formula & space group & case & functional & remark & result & experiment \\
\hline
AlGaIn2O6 & P-6m2, No. 187 & - & PW91 & doubtful: it includes the strain energy of another functional's geometry & formation enthalpy -1.99 eV/atom & - \\
NbO8TaV2 & C2/m, No. 12 & under biaxial strain of +1.5% in the (100) plane & LDA & - & DOS within ~0.4 eV of EF 0.583 states/eV per atom; spin polarisation of the electronic states near the Fermi level 71.22 %; largest atomic spin magnetic moment 1.494 μ_B; strain energy per atom 3.533 meV atom⁻¹; mean in-plane normal stress in the tension-positive convention 3.714 GPa & - \\
AsNb5P5Ta & Cm, No. 8 & under +0.75% shear between [001] and [010] & PBEsol & - & average distance from each atom to its closest neighbor 2.519 Å; shortest center-to-vertex distance in the P coordination polyhedron 2.509 Å; longest center-to-vertex distance in the P coordination polyhedron 2.556 Å & - \\
AlIn2N3 & P-3m1, No. 164 & - & PBE & - & conduction-band effective mass 0.12 m_0 & - \\
double perovskite Ba2IrLaO6 & R-3, No. 148 & - & revPBE & - & DOS within ~0.2 eV of EF 0.376 states/eV per atom; spin polarisation of the electronic states near the Fermi level -92.95 %; largest atomic spin magnetic moment 1.152 μ_B & - \\
Li2Na2OS & R3m, No. 160 & - & PBEsol & - & formation enthalpy -1.22 eV/atom & - \\
CsLiNb2O6 & R3 & - & HSE06@PBE & - & calculated direct gap Eg,dir 5.932 eV & - \\
Cu & Fm-3m, No. 225 & - & WC & - & cell volume per atom 11.2 Å3/atom & volume 11.83 Å³/atom (diffraction) \\
Bi2LiO6Rb & R3, No. 146 & - & MACE-MPA-0 (machine-learned potential) & - & arithmetic mean of the Voigt and Reuss shear moduli 38.65 GPa; VRH Young's modulus 94.94 GPa; C11 113.2 GPa; C12 34.07 GPa; C13 29.66 GPa; C33 110.9 GPa & - \\
Rb2CuAsCl6 & P-3m1 & - & PET-OMat-S (machine-learned potential) & without LO-TO splitting & maximum zone-center phonon frequency (no LO-TO splitting) 248 cm-1 & - \\
LuNbO4 & P-4m2, No. 115 & at a pressure of 16 GPa & PBE+rVV10L & - & calculated direct gap Eg,dir 1.937 eV & - \\
rutile F2Fe & - & - & r²SCAN & - & cell volume per atom 12.0 Å3/atom & volume 12.16 Å³/atom (diffraction) \\
Al4GaSb5 & Imm2, No. 44 & under biaxial strain of -0.75% in the (100) plane & PET-MAD-S 1.6 (machine-learned potential) & - & strain energy per atom 1.060 meV atom⁻¹; mean in-plane normal stress in the tension-positive convention -0.775 GPa & - \\
AlIn7P3Sb5 & P3m1, No. 156 & under biaxial strain of +1.6% in the (0001) plane & vdW-DF2 & - & cell volume per atom 36.2 Å3/atom & - \\
GeSi4 & R-3m, No. 166 & under +1.8% shear between [11-20] and [1-100] & PBEsol & - & calculated bandgap 0.29 eV & Si0.8Ge0.2 (alloy, amorphous): optical gap 1.62 eV (film, hydrogenated (a-Si1-xGex:H), glow discharge) \\
B2N3Sc & P3m1, No. 156 & - & LDA & - & calculated bandgap 1.25 eV & - \\
AuFe3Zn2 & P-3m1, No. 164 & - & PBE & - & DOS within ~0.2 eV of EF 0.643 states/eV per atom; spin polarisation of the electronic states near the Fermi level -45.51 %; largest atomic spin magnetic moment 2.475 μ_B & - \\
Ag3AsO3 & R3c, No. 161 & - & PBE+D3 & - & calculated direct gap Eg,dir 2.142 eV & - \\
B7N8Sb & Amm2, No. 38 & - & rev-vdW-DF2 & doubtful & lattice constant b 13.11 Å & - \\
C6HfTa5 & P-3m1, No. 164 & - & PET-MAD-S 1.6 (machine-learned potential) & - & C44 205.3 GPa & - \\
GeSi9 & R3m, No. 160 & at the lattice parameters of SnSi9 & GFN1-xTB (tight binding) & - & calculated direct gap Eg,dir 1.137 eV & - \\
NbRu & P4/mmm, No. 123 & at a pressure of 12 GPa & PBEsol & - & volume change -4.189 % & - \\
Ga2NiS4 & C2/m, No. 12 & - & B3LYP & - & largest atomic spin magnetic moment 1.416 μ_B & - \\
S2Se2VZr & Pm, No. 6 & +2% uniaxial strain parallel to [001] & PBE+D3(BJ) & - & cell volume per atom 20.3 Å3/atom & - \\